Crystal & Symmetry & Case & Method & Remark & Workfunction [eV] & measured \\
\hline
Y$_{3}$GeTe$_{2}$(100) surface & Immm, orthorhombic & d$_{slab}$ = 6.3 Å & r2SCAN+SOC & - & 3.3 & - \\
SrPt$_{2}$ZnGe(100) surface & I$\bar{4}$m2, tetragonal & d$_{slab}$ = 10.8 Å & r²SCAN & - & 3.9 & - \\
Mg4Pt2Ga3 & C2/m & (001) surface, 10.9 Å film & HSE06 & - & 3.7 & - \\
YbAu2Si2 & I4/mmm & (100) surface, 6.4 Å film & r²SCAN & - & 4.4 & - \\
BaTaSe$_{3}$(10$\bar{1}$0) surface & P6$_{3}$/mmc, hexagonal & d$_{slab}$ = 12.3 Å & GAM & - & 3.1 & - \\
Ba$_{2}$Mg$_{2}$Ga(001) surface & C2/c, monoclinic & d$_{slab}$ = 11.2 Å & HISS & - & 2.7 & - \\
RbKPtTe$_{2}$(100) surface & Imm2, orthorhombic & d$_{slab}$ = 8.0 Å & TM & - & 3.4 & - \\
Y$_{2}$GeSb & - & (001)-oriented slab, thickness: approx. 8 Å, indexing: ordered cell, substitution: Sc for outermost Y & r²SCAN & - & 3.7 & - \\
Ta$_{5}$W$_{4}$Zn & - & (101)-oriented slab, parent-cubic {510} orientation, thickness of about 13 Å, with replacement of the outermost tantalum by hafnium & HISS & - & 3.8 & - \\
Sc$_{2}$Co$_{3}$Al & - & (10$\bar{1}$0)-oriented slab, thickness: approx. 9 Å, indexing: ordered cell, substitution: Fe for outermost Co & HSE06 & doubtful & 3.6 & - \\
PtAu8Ag6 & R-3 & (10-11) surface, 11.7 Å film & PBEsol & - & 4.7 & - \\
Hf$_{3}$Pt$_{2}$PdZnIn$_{2}$ & - & (010)-oriented slab, t$_{film}$ ≈ 13 Å, surface ∥ parent {10-10}_hex & vdW-DF-cx & - & 4.0 & - \\
Mn2IrSi & F-43m & (110) surface, 8.1 Å film & LDA & doubtful & 4.8 & - \\
Ni5GeS2 & I4/mmm & sheet, 1 layer & HSE06 & - & 5.5 & - \\
V$_{2}$Ru & - & (0001)-oriented slab, film thickness ~13 Å, {111}-oriented with respect to the parent cubic axes & LDA & - & 3.7 & - \\
HfNb3CN2 & Imm2 & (100) surface, 11.0 Å film & r2SCAN+rVV10 & - & 3.2 & - \\
PdZrSb$_{2}$(100) surface & P4/nmm, tetragonal & d$_{slab}$ = 8.5 Å & vdW-DF3-opt2 & - & 4.6 & - \\
CaAu2GaAl & P4/nmm & (100) surface, 6.5 Å film & optPBE-vdW & - & 4.1 & - \\
TaIr$_{5}$(010) surface & Cmmm, orthorhombic & d$_{slab}$ = 11.6 Å & r2SCAN+rVV10 & - & 5.1 & - \\
MgCo$_{4}$Ge$_{6}$(001) surface & I$\bar{4}$2m, tetragonal & d$_{slab}$ = 12.9 Å & HSE06 & - & 5.0 & - \\
HfTiNiSi$_{2}$(100) surface & I$\bar{4}$m2, tetragonal & d$_{slab}$ = 5.7 Å & r2SCAN+rVV10 & - & 4.1 & - \\
RuRhAlSi(110) surface & F$\bar{4}$3m, cubic & d$_{slab}$ = 6.2 Å & r²SCAN & - & 4.8 & - \\
Hf8C2N3 & C2/m & (110) surface, 11.0 Å film & HISS & - & 3.1 & - \\
CuAu$_{5}$Sn$_{4}$(110) surface & I4, tetragonal & d$_{slab}$ = 17.8 Å & HSE06 & - & 4.3 & - \\
ZnInF$_{6}$(11$\bar{2}$0) surface & R$\bar{3}$, rhombohedral & d$_{slab}$ = 7.9 Å & PBEsol & - & 9.9 & - \\
Y$_{8}$Ag$_{2}$Ga & - & (100)-oriented slab, thickness: approx. 8 Å, indexing: ordered cell, substitution: Cd for outermost Ag & r²SCAN & - & 3.4 & - \\
CoNi2Se4 & C2/m & (001) surface, 5.3 Å film & BEEF-vdW & - & 5.4 & - \\
body-centered cubic V(001) surface & - & d$_{slab}$ = 5.9 Å & PBEsol & - & 3.8 & V (Im-3m): work function 4.3 eV \\
Sc$_{3}$Sb$_{2}$S(11$\bar{2}$0) surface & P$\bar{3}$m1, trigonal & d$_{slab}$ = 7.8 Å & r2SCAN+SOC & - & 3.9 & - \\
Mg$_{5}$Rh$_{4}$Ga$_{2}$(001) surface & P$\bar{1}$, triclinic & d$_{slab}$ = 14.9 Å & PBEsol & - & 4.4 & - \\
YRuSi & Pnma & (010) surface, 6.4 Å film & PBEsol & - & 3.7 & - \\
MoIrAl(001) surface & Imma, orthorhombic & d$_{slab}$ = 11.2 Å & r²SCAN & - & 5.0 & - \\